Simulation summary

[LDA] K2ScInO4 (space group P-3m1), 1 + 1 superlattice: cell volume per atom = 13.3 Å3/atom
[HSE06] tetragonal Al2CuLiS4 (space group I-4): cell volume per atom = 19.1 Å3/atom
[PBEsol] trigonal BiSc2Sb (space group P3m1), periodic 4/4 multilayer: cell volume per atom = 25.6 Å3/atom
[PET-OMAD-S (machine-learned potential)] Cd2SiGeN4 (space group P2221), 2 + 2 superlattice: cell volume per atom = 12.4 Å3/atom
[r²SCAN] tetragonal Pt2TaMg (space group P4/mmm): cell volume per atom = 15.8 Å3/atom
[BLYP] orthorhombic IrGeP (space group Pmn21): cell volume per atom = 17.4 Å3/atom
[mBEEF] tetragonal ordered CaSnAs0.5P0.5 (space group P4mm): cell volume per atom = 26.8 Å3/atom
[PBEsol] tetragonal ordered Sn0.25Si0.75 (space group I-42d): cell volume per atom = 23.1 Å3/atom
[PET-OMAD-S (machine-learned potential)] hexagonal Al3OsHf2 (space group P63/mmc): cell volume per atom = 16.4 Å3/atom
[r2SCAN+rVV10] orthorhombic Rh2IrCoMo2Ta2 (space group Pmmm), periodic 2/2 multilayer: cell volume per atom = 14.6 Å3/atom
[HSE06] monoclinic CuPdSe4 (space group P2/m): cell volume per atom = 22.0 Å3/atom
[r²SCAN] orthorhombic ordered Hf1.5Zr1.5Ru2Ir (space group Pmma), periodic 2/2 multilayer: cell volume per atom = 17.3 Å3/atom
[HSE06] cubic ordered RuSi0.5Ge0.5 (space group Fm-3m), periodic 1/1 multilayer: cell volume per atom = 12.8 Å3/atom
[vdW-DF-C09] hexagonal BaKSb (space group P63/mmc): cell volume per atom = 37.3 Å3/atom
[PET-OMat-S (machine-learned potential)] SrLaCuSTe2 (space group Cmcm): cell volume per atom = 28.5 Å3/atom
[HSE06] monoclinic InKAs (space group C2/m): cell volume per atom = 31.3 Å3/atom
[PBEsol] TiNi4 (space group R-3m): cell volume per atom = 11.3 Å3/atom
[HSE06] orthorhombic Co3PtZr2Si2Ge2 (space group Pmm2), periodic 1/1 multilayer: cell volume per atom = 14.3 Å3/atom
[r2SCAN+D3(BJ)] orthorhombic HfWS4 (space group Cmm2): cell volume per atom = 20.0 Å3/atom
[PET-OMat-S (machine-learned potential)] MoWCo8Pt2 (space group P-4m2), 1 + 1 superlattice: cell volume per atom = 12.1 Å3/atom
[optB88-vdW] Zn2VSe2S2 (space group C2), 1 + 1 superlattice: cell volume per atom = 22.2 Å3/atom
[PBEsol] tetragonal Pt2B (space group P4/mmm): cell volume per atom = 12.8 Å3/atom
[PBEsol+D3(BJ)] zinc monoselenide: cell volume per atom = 21.6 Å3/atom [observed: volume 22.55 Å³/atom (diffraction)]
[r²SCAN] Ta2WMn (space group P4/mmm): cell volume per atom = 15.6 Å3/atom